Simulation summary

formula; space group; system; theory; remark; top optical phonon [cm⁻¹]; experiment
hexagonal chromium disilicide; -; under 10 GPa pressure; DFT (r2SCAN); without LO-TO splitting; 523; CrSi2 (P6222): highest zone-centre phonon = 456 cm⁻¹ (the highest Raman-active mode, at 295 K, by Raman spectroscopy, on a single crystal)
SnZnBa₂; Fm-3m; -; SevenNet-0 (machine-learned potential); without LO-TO splitting; 59; -
NiTaAs; P6₃/mmc; -; hybrid DFT (HSE06); without LO-TO splitting; 359; -
ZnCd₂BeTe₄; R3m; -; DFT (PBEsol); without LO-TO splitting; 465; -
InAuTi; P6₃/mmc; -; DFT (PBEsol); without LO-TO splitting; 197; -
LuYLa₂O₆; P2₁/c; -; DFT (PBEsol); without LO-TO splitting; 613; -
Ni₇Ir; Fm-3m; -; DFT (PBEsol); without LO-TO splitting; 307; -
GaZrHf; P4/nmm; -; MACE-MPA-0 (machine-learned potential); without LO-TO splitting; 153; -
V₂TiC₂; R-3m; -; PET-MAD-S 1.6 (machine-learned potential); without LO-TO splitting; 629; -
lithium niobite (LiNbO₂); -; biaxial ε∥ = -2%, (10-10) plane; HISS; without LO-TO splitting; 776; -
In₂TaTi₃C₂; P3m1; -; DFT (PBEsol); without LO-TO splitting; 667; -
GeSiS₄; I-4; -; PET-OMAD-S (machine-learned potential); without LO-TO splitting; 519; -
VNaTe₃; C222₁; -; DFT (r2SCAN); without LO-TO splitting; 297; -
TiOs2Ge; Fm-3m; -; DFT (r2SCAN); without LO-TO splitting; 261; -
KHI₂; I4/mcm; biaxially strained by +3% in the (001) plane, cell otherwise fixed; DFT (r2SCAN); without LO-TO splitting; 708; -
cuprite cuprous oxide; -; shear strain of +3% between the [110] and [001] directions; DFT (r2SCAN); without LO-TO splitting; 650; unstrained Cu2O (Pn-3m): highest zone-centre phonon = 79 meV (Γ4- (Γ15-) mode)
InSc₃Sr₂O₈; Cm; -; B3LYP; without LO-TO splitting; 649; -
In₂S₂BrI; Pmm2; -; rVV10; without LO-TO splitting; 296; -
Zn₄Fe₂Mn; R-3m; -; MACE-MPA-0 (machine-learned potential); without LO-TO splitting; 213; -
TiSn₄S₄Se₆; P3m1; biaxial ε∥ = +2.25%, (0001) plane; SevenNet-l3i5+D3(BJ) (machine-learned potential); without LO-TO splitting; 301; -
PdCo₂Pt; P4mm; -; DFT (r2SCAN); "doubtful: it relaxed to a cell whose proportions differ from the given one's by over 8%; without LO-TO splitting"; 267; -
Cs₄FrHBr₄; I4/m; -; DFT (PBEsol); without LO-TO splitting; 399; -
L12 Ir₃Nb; -; [110] axis strained uniaxially by +3%; hybrid DFT (HSE06); without LO-TO splitting; 186; -
LuMg₃; Fm-3m; -; hybrid DFT (HSE06); without LO-TO splitting; 237; -